DFT results

When ZnSe (F-43m) is measured, the thermal conductivity is 19 W/(m K) (300 K). GGA-PBEsol predicts that wurtzite ZnSe (remark: doubtful: two programs disagree under PBEsol) has a c-axis lattice thermal conductivity at 300 K of 17.71 W m-1 K-1.